Calculated properties

With PBEsol, we obtain for FeCdMg2O4 (space group P4/mmm, tetragonal) (at a pressure of 7.5 GPa) a volume of 10.9 Å³ per atom.

Calculations on Pb2TeO5 (space group C2/c) with PBE yield a conduction-band effective mass of 0.48 m₀.

With rev-vdW-DF2, we obtain for ordered W0.75Mo0.25Se1.25Te0.75 (space group P3m1, trigonal) a Voigt–Reuss–Hill shear modulus of 35.21 GPa, an aggregate Young's modulus Y (VRH) of 84.37 GPa, an elastic tensor component C11 of 166.8 GPa, an elastic tensor component C12 of 33.51 GPa and an elastic tensor component C13 of 11.53 GPa.

With PBE, we obtain for a two-dimensional (2D) nanosheet of MoTiWS6 an E_vac − E_CBM of 5.80 eV.

Calculations on ordered Sr0.25Ca0.75Si2 (space group C222, orthorhombic) with r2SCAN yield a length of lattice vector a of 6.113 angstrom, a b of 13.56 angstrom, a cell parameter along the c axis of 6.124 angstrom, a mass density of 2.830 g/cm^3, a nearest-neighbor distance averaged over all atoms of 2.573 angstrom and a minimum first-shell distance around Sr of 3.149 angstrom.

Calculations on NaCl-type rubidium bromide (at a pressure of 2 GPa) with revTPSS yield a hole eff. mass (directional harmonic avg.) of 1.316 m₀.

Calculations on HfSnZr2O8 (space group I-42m, tetragonal) (cell parameters taken from Zr2SnGeO8) with MACE-MPA-0 (machine-learned potential) yield an elastic tensor component C11 of 471.3 GPa, an elastic tensor component C12 of 157.9 GPa, an elastic tensor component C13 of 117.4 GPa, an elastic tensor component C33 of 321.0 GPa and an elastic tensor component C44 of 34.20 GPa.

In the lab, PbO2 (P42/mnm) shows a = 4.94, c = 3.36 Å (rutile type) and a density of 9.4 g/cm³ (298 K). With PBE, we obtain for rutile lead dioxide a length of lattice vector a of 5.084 angstrom, a cell parameter along the c axis of 3.443 angstrom, a mass density of 8.926 g/cm^3, a nearest-neighbor distance averaged over all atoms of 2.207 angstrom, a minimum first-shell distance around O of 2.207 angstrom and a distance from O to its farthest first-shell neighbor of 2.214 angstrom.

Calculations on Ga4Ti5 (space group P63/mcm, hexagonal) (+3% [0001] uniaxial strain) with r2SCAN yield a ⟨ε_⊥⟩ of -0.550 %.

Calculations on a sheet of In2Se3 with MS2 yield a computed band gap of 0.70 eV.

With rev-vdW-DF2, we obtain for TiF2Cl2 (space group Cmmm, orthorhombic) (remark: doubtful) a conduction-band effective mass of 1.46 m₀.

With rev-vdW-DF2, we obtain for Ga2Se2Te (space group R3m, rhombohedral) a mass density of 5.944 g/cm^3, a nearest-neighbor distance averaged over all atoms of 2.644 angstrom, a length of lattice vector a of 3.783 angstrom, a cell parameter along the c axis of 28.73 angstrom and a mean bond length between the Ga site and its 6 nearest neighbours of 2.710 angstrom.

With revPBE, we obtain for NbAlMn2S6 (space group R3, rhombohedral) (remark: doubtful: it includes the strain energy of another functional's geometry) a ΔH_f of -0.71 eV atom⁻¹.

With r2SCAN, we obtain for V3Tl2La2O10 (space group I4/mmm, tetragonal) a net magnetic moment μ of 0.18 μB per atom.

With MACE-MPA-0 (machine-learned potential), we obtain for ordered Mg0.75Cd0.125Zn0.125O (space group C2/m, monoclinic) (+2.25% [100] uniaxial strain) a strain energy of 3.986 meV atom⁻¹ and a stress along the uniaxial loading direction (positive for tension) of 5.546 GPa.

In experiments on unstrained LiNbO3 (R-3), the highest zone-centre phonon is 738 cm⁻¹ (powder, Raman scattering). Calculations on ferroelectric LiNbO3 (space group R3c) (-3% biaxial strain in the (0001) plane) with PET-MAD-S 1.6 (machine-learned potential) (remark: without LO-TO splitting) yield an ω_max(Γ) of 882 cm-1.